HSE run on triphosphorus pentanitride (Pna2_1, #33) finished: calculated least direct gap = 4.93 eV
HSE run on lithium thioindate (Pnnm, #58) finished: calculated least direct gap = 2.07 eV [measured: LiInS2 (orthorhombic wurtzite-type (beta-NaFeO2 type), Pna21): band gap 3.57 eV (single crystal, 300 K, optical absorption edge)]
HSE run on BaMnFe4O8 (P-31m) finished: calculated least direct gap = 3.60 eV, density = 4.95 g/cm³, energy above competing phases = 25 meV/atom
r²SCAN run on WN2 (P63/mmc) finished: calculated least direct gap = 1.81 eV
HSE run on Ag2MgGeS4 (Pc, #7) finished: calculated least direct gap = 2.57 eV
r2SCAN+U run on corundum-type cobalt(III) oxide finished: calculated least direct gap = 2.43 eV
HSE run on Li2C2O4·8H2O (P-1, #2) finished: calculated least direct gap = 5.38 eV
r²SCAN run on aluminum phosphate (P2_1, #4) finished: calculated least direct gap = 4.85 eV
HSE run on alumina (Cmc2_1, #36) finished: calculated least direct gap = 6.06 eV [measured: Al2O3 (R-3c): band gap 8.8 eV]
r²SCAN run on Cu3NbO4 (I23, #197) finished: calculated least direct gap = 1.13 eV
r²SCAN run on BaSrZrO4 (C2/m) finished: calculated least direct gap = 4.09 eV
HSE run on cubic perovskite lanthanum aluminate finished: calculated least direct gap = 5.02 eV, calculated band gap with spin-orbit coupling = 4.85 eV [measured: LaAlO3 (R-3c): band gap 5.6 eV (single crystal, optical measurement); LaAlO3 (perovskite): band gap 5.6 eV (d-state bandgap)]
HSEsol run on AgZn2InSe4 (P3m1) finished: calculated least direct gap = 1.40 eV, density = 5.99 g/cm³, energy above competing phases = 46 meV/atom
HSE run on Sr2Zn2SnN4 (R-3m, #166) finished: calculated least direct gap = 1.55 eV
r2SCAN+U run on kagome-staircase manganese orthovanadate finished: calculated least direct gap = 2.06 eV
HSE run on YCuTeS (P21/c) finished: calculated least direct gap = 1.15 eV, calculated band gap with spin-orbit coupling = 0.99 eV
HSE run on bismuth niobate (P2_1, #4) finished: calculated least direct gap = 4.15 eV, calculated band gap with spin-orbit coupling = 3.54 eV [measured: BiNbO4 (Pnna): band gap 3.08 eV (powder, diffuse reflectance); BiNbO4 (P-1): optical gap 3.36 eV (at an unstated temperature, by diffuse reflectance, on a polycrystal)]
HSE run on Mg5Te4S (P21) finished: calculated least direct gap = 3.42 eV, calculated band gap with spin-orbit coupling = 3.17 eV
HSE run on hexagonal lanthanum oxide finished: calculated least direct gap = 5.42 eV, calculated band gap with spin-orbit coupling = 5.27 eV [measured: band gap 6.0 eV (indirect, approximate); La2O3 (C-form, Ia-3): optical gap 5.6 eV (film, onset of strong absorption, UV absorption edge)]
HSE run on cupric oxide (P4_2/m, #84) finished: calculated least direct gap = 2.93 eV, density = 6.56 g/cm³, energy above competing phases = 61 meV/atom [measured: CuO (C2/c): density 6.4 g/cm³ (293 to 298 K)]
r²SCAN run on BeBP3 (I4_1md, #109) finished: calculated least direct gap = 0.33 eV
HSE run on Ba2La4Al3Ti2WO18 (P-3, #147) finished: calculated least direct gap = 1.33 eV, density = 6.95 g/cm³, energy above competing phases = 71 meV/atom
HSE run on Al2WO6 (P-31m) finished: calculated least direct gap = 4.36 eV, density = 6.66 g/cm³, energy above competing phases = 71 meV/atom
HSE run on post-perovskite sodium nickel fluoride finished: calculated least direct gap = 6.36 eV